DFT results

barium digermanide (P3̄m1, #164) | DFT-LDA | atomic volume: 26.6 Å^3/atom [lab value: BaGe2 (I41/amd): volume 27.93 Å³/atom (diffraction)]